DFT results

According to r2SCANh, NiGaF$_5$ [Immm] has a maximum atom-resolved spin moment of 1.828 μB.
According to PET-OMAD-S (machine-learned potential), Pt7Pb [Fm-3m] (on the lattice of Pt7Ge) has a speed of sound (longitudinal, polycrystalline) of 4.376 km/s, a S-wave velocity of the polycrystalline material of 1.775 km/s and a Θ$_D$ (elastic) of 242.8 K.
According to SG4, Au$_3$CuSn$_3$ [R$\bar{3}$] has a mean atomic volume of 20.1 Å³ per atom.
At the HSE06 level, NpB$_2$ [P6/mmm] shows a N(E) within ~0.4 eV of E$_F$ of 0.309 states/eV per atom and a maximum atom-resolved spin moment of 2.998 μB.
According to SG4, LuAu3As2 [C2/m] has a N(E) within ~0.4 eV of E$_F$ of 0.233 states/eV per atom.
According to HSEsol, KNaCu2TeSe [P-3m1] (+5.4% shear strain between [11-20] and [1-100]) has a calculated smallest direct gap of 0.531 eV.
At the r2SCANh level, Ca2AlNbO6 [C2/m] shows a calculated smallest direct gap of 4.754 eV.
According to HSE06, CuMnO2 [P-1] (+2% uniaxial strain along [100]) has a largest Mn–ligand distance in the first coordination shell of 1.941 angstrom and an average lateral strain of -0.525 %.
According to r2SCAN-L, La$_4$ZnPdN$_4$ [Cmmm] has a N(E) within ~0.2 eV of E$_F$ of 0.415 states/eV per atom.
According to PET-MAD-S 1.6 (machine-learned potential), MgZr$_4$N$_5$ [Immm] has an E$_f$ of -1.86 eV/atom.
At the HSE06 level, LaAlSiO$_5$ [C2/c] shows a strong-absorption edge at α = 10 × 10⁴ cm⁻¹ of 7.490 eV, a 589 nm reflectivity of 7.811 %, a n(589 nm) of 1.776, an imaginary part of the refractive index at 589 nm of 0.000, a n(193 nm) of 1.996 and an imaginary part of the refractive index at 193 nm of 0.000.
According to HSE06, delafossite LaCuO$_2$ [R$\bar{3}$m] has an electron effective mass m* of 0.69 m0.
According to mBEEF, VMo$_2$Si$_3$C$_6$ [P3m1] (+1% [1$\bar{1}$00] uniaxial strain) has a mean atomic volume of 11.2 Å³ per atom.
At the DD-r2SCANH level, K$_2$InBiCl$_6$ [R3] shows a calculated E$_g$ of 4.33 eV.
According to HSE06, Cu$_4$ZnCdSn$_2$S$_8$ [C2] has a calculated smallest direct gap of 1.382 eV.
At the PBEsol+SOC level, Cr4SnS8 [F-43m] (spins up-up-down-down) shows a maximum atom-resolved spin moment of 2.587 μB, a largest orbital moment magnitude on any atom of 0.022 μB and an E − E(FM start) of 15.72 meV per Cr atom.
At the LDA level, TaP [I4$_1$md] (+2% strain along the [001] axis, no transverse cell relaxation) shows a calculated E$_g$ of 0.00 eV. Measurements on unstrained TaP (I41md) find a band gap of 0 eV (metallic, no gap).
At the r2SCAN+rVV10 level, HfZr$_2$VN$_4$ [C2] (spin polarization neglected) (remark: doubtful: it includes the strain energy of another functional's geometry) shows an energy relative to the ferromagnetically initialized configuration of 523.9 meV per V atom.
At the r2SCAN level, CdPt$_2$Al [P4/mmm] (lattice parameters set to MgPt$_2$Al values) shows an incompressibility of 225 GPa.
At the r2SCAN level, ordered Pb2Cu2Te0.5S0.5Se2 [P-1] (+2.4% biaxial strain in (100), no Poisson relaxation) shows an E$_{strain}$ of 7.346 meV/atom and a mean in-plane stress σ$_∥$ (positive = tensile) of 2.064 GPa.
At the BEEF-vdW level, Ga$_3$AsSb$_2$ [Cm] shows a mean atomic volume of 23.3 Å³ per atom.
At the r2SCAN level, InAlBSb$_3$ [Cc] (remark: doubtful: it includes the strain energy of another functional's geometry) shows an E$_f$ of 0.08 eV/atom.
At the HISS level, MgCdScN [P2$_1$/m] (ordered, space group Pm, 56% unlike pairs) (remark: doubtful: it includes the strain energy of another functional's geometry) shows a relative energy vs. P2/m ordering of 27.24 meV/atom.
At the PBEsol level, Pb3Be2S5 [C2/m] shows a calculated E$_g$ of 0.33 eV.